AuLa2Si2Zn (No. 187), neutral vacancy on the Au sublattice, supercell size: 24 atoms / hybrid DFT (HSE06) / electronic DOS in a window of about ±0.4 eV centered on the Fermi energy: 0.555 states/eV per atom
TaW6, (10-10) film, about 10 Å thick ({541} on the underlying cubic axes), with Re for the outermost W / DFT (r2SCAN) / electronic DOS in a window of about ±0.2 eV centered on the Fermi energy: 0.582 states/eV per atom
CdMg2S4Zn (No. 8) / hybrid DFT (HSE06) / calculated bandgap: 3.35 eV
InMg4PdPt2 (No. 12) / hybrid DFT (HSE06) / average volume per atom: 16.9 Å³/atom
MoNbSi2V (No. 65) / r2SCAN-L / calculated bandgap: 0.00 eV
Hf2MgS4 (No. 12) / DFT (r2SCAN) / ΔH_f: -1.70 eV atom⁻¹
Ag4Ga3La2Zn (No. 115), neutral vacancy on the Ga sublattice (4-fold site), supercell size: 30 atoms / DFT-PBEsol / electronic DOS in a window of about ±0.4 eV centered on the Fermi energy: 0.655 states/eV per atom
InPd2 (No. 12), (110) surface, 14.7 Å slab / BLYP / vacuum work function: 3.92 eV
AgCNO (No. 63) / r2SCAN+D3(BJ) / lattice parameter a: 3.698 Å / b: 10.92 Å / unit-cell edge length c: 5.822 Å [measured: a = 3.88, b = 10.752, c = 5.804 Å (crystal structure redetermination, on the paper's own axes)]
BeSe3Te2Zn4 (No. 44), Al substituting for Zn (site 2 of 4), 1 of 12 replaced / MACE-MPA-0 (machine-learned potential) / substitution energy: 0.27 eV
zinc orthostannate (No. 65), (110) surface, 4.8 Å slab / rigid-ion Morse (force field) / E_surf: 0.81 J m-2
Ti2GaC MAX phase (P63/mmc), W substituting for Ti, 1 in 16 / r2SCAN+SOC / substitution energy: 0.99 eV
Ga2LaSc2 (No. 139), (100) surface, 8.8 Å slab / DFT (r2SCAN) / E_surf: 1.28 J m-2
Cd5MgSe4Te2 (No. 156), Bi substituting for Se (site 3 of 4), 1 of 12 replaced / hybrid DFT (HSE06) / calculated energy gap between occupied and unoccupied states: 0.000 eV
InAl2As2Sb (I-4m2), (100) surface, 6.3 Å film / HSE03 / calculated bandgap: 0.48 eV
Ga4GeSb2Te (No. 121) / N12 / calculated bandgap: 0.00 eV
Ba6PdAg5 (Cmmm), (100) surface, 8.4 Å film / hybrid DFT (HSE06) (remark: doubtful: it includes the strain energy of another functional's geometry) / E_surf: 0.40 J m-2
CoCu2Pt (No. 99), (110) surface, 7.5 Å slab / HISS (remark: doubtful: it includes the strain energy of another functional's geometry) / E_surf: 1.62 J m-2
Al4As8Ga3In (No. 5) / hybrid DFT (HSE06) / calculated bandgap: 1.68 eV
GaMg4Sn (No. 123), (101) surface, 3.8 Å slab / DFT-PBEsol / E_surf: 0.63 J m-2
tetragonal silver indium selenide, Tl substituting for In, 1 of 8 replaced / revTPSS (remark: doubtful: it includes the strain energy of another functional's geometry) / substitution energy: 0.95 eV
GaIrRhZn (No. 216), (110) surface, 8.5 Å slab / DFT (LDA) (remark: doubtful: it includes the strain energy of another functional's geometry) / E_surf: 2.19 J m-2
InSeTl (No. 12) / DFT (r2SCAN) / ΔH_f: -0.42 eV atom⁻¹
Pd4Pt2TiZr (No. 123) / r2SCAN+SOC / enthalpy of mixing ΔH_mix from the P4/mmm end members ZrPtPd2 and TiPtPd2: 5.830 meV per atom
AlTi5Zn4 (No. 123) / r2SCAN+D3(BJ) / magnetic moment per atom: 0.48 μ_B/atom
LaCoBN (P4/nmm), Al substituting for B, 1 in 8 / mBEEF / electronic DOS in a window of about ±0.4 eV centered on the Fermi energy: 0.262 states/eV per atom
V5RuGa2 (P-4m2), Nb substituting for V (site 1 of 2), 1 in 20 / DFT (r2SCAN) / electronic DOS in a window of about ±0.4 eV centered on the Fermi energy: 0.959 states/eV per atom
FeSb2Se4 (No. 2), Br substituting for Se (site 2 of 4), 1 of 16 replaced / PET-OMat-S (machine-learned potential) (remark: not the ground state; doubtful: the cells may differ in a second way, such as a distortion that only some of them made, so their differences needn't come from the stated change) / substitution energy: -0.81 eV
Co3Cu3Ni (No. 107), (100) surface, 5.0 Å slab / DFT-PBEsol / magnetic moment per atom: 0.83 μ_B/atom
Be12W (No. 139), neutral vacancy on the Be sublattice (10-fold site), supercell size: 52 atoms / DFT-PBEsol / electronic DOS in a window of about ±0.4 eV centered on the Fermi energy: 0.157 states/eV per atom
RuTa8 (No. 139), (110) surface, 13.8 Å slab / DFT (r2SCAN) / E_surf: 2.74 J m-2
CaCl6CsSb (No. 149) / DFT (r2SCAN) / average volume per atom: 36.9 Å³/atom